First-principles data

Compound & Space group & Theory & Cell volume per atom [Å³/atom] & observed \\
\hline
InAl$_{4}$Sb$_{4}$As & #160 & r²SCAN+rVV10 & 28.9 & - \\
Hf2MnIr & P4/mmm & r²SCAN & 16.5 & - \\
B$_{6}$AsN$_{4}$ & #143 & r²SCAN & 11.1 & - \\
TcPd & #187 & r²SCAN & 14.4 & - \\
Hf$_{3}$Cd$_{4}$B$_{4}$ & #166 & r²SCAN & 15.0 & - \\
NaPtIn$_{2}$ & #225 & r²SCAN+rVV10 & 18.8 & - \\
MnAs$_{2}$O$_{4}$ & #135 & r²SCAN+U & 15.2 & - \\
Mn$_{2}$Co$_{5}$Ir$_{13}$ & #160 & r²SCAN & 13.4 & - \\
MgScCrS$_{4}$ & #74 & r²SCAN & 20.2 & - \\
CaHf$_{3}$N$_{4}$ & #65 & GGA-PBEsol & 11.9 & - \\
Ru$_{8}$BeGa$_{23}$ & #12 & r²SCAN & 17.4 & - \\
GeSb2Se4 & R3m & r²SCAN+D4 & 26.1 & - \\
Sc4NiAu3Pb4 & P63mc & r²SCAN & 21.9 & - \\
ZrAgCd & Pnma & r²SCAN & 20.1 & - \\
UOTe (uranium oxide telluride) & #129 & r²SCAN & 20.7 & volume = 20.12 Å³/atom (diffraction) \\
CaCdZn$_{2}$F$_{8}$ & #82 & r²SCAN & 12.5 & - \\
LuUO$_{4}$ & #166 & r²SCAN & 12.5 & - \\
PbMg$_{2}$O$_{4}$ & #91 & r²SCAN & 12.2 & - \\
Ho$_{4}$PtAl & #216 & r²SCAN & 25.4 & - \\
Mg$_{5}$Zn$_{14}$ScO(OH)$_{20}$F$_{19}$ & #1 & r²SCAN & 8.9 & - \\
K$_{2}$(NO$_{2}$)(NO$_{3}$) & #1 & r²SCAN & 16.3 & - \\
Ag$_{16}$Ga$_{8}$AlB$_{7}$O$_{32}$ & #82 & r²SCANh & 11.4 & - \\
Zr4NbMo12SbO48 & P31m & r²SCAN+rVV10 & 15.1 & - \\
Cs$_{5}$Rb$_{10}$Cu$_{15}$SbO$_{4}$(AsO$_{4}$)$_{9}$ & #8 & r²SCAN & 18.3 & - \\
PrOI (praseodymium oxide iodide) & #129 & r²SCAN & 27.1 & volume = 25.49 Å³/atom (diffraction) \\
ThCoSi$_{3}$ & #107 & r²SCAN & 16.3 & - \\
Y11ThTa3TcO28 & P2 & r²SCAN & 13.3 & - \\
LaPt$_{2}$Al & #194 & r²SCAN & 20.8 & - \\
Cu$_{4}$CdZnGe$_{2}$O$_{8}$ & #13 & HSEsol & 11.4 & - \\
Cs2HgSnSe4 & P2/c & r²SCAN+rVV10 & 36.2 & - \\
KYZrO$_{4}$ & #59 & r²SCAN & 17.6 & - \\
Mg2FeIr2 & C2/m & r²SCAN & 15.9 & - \\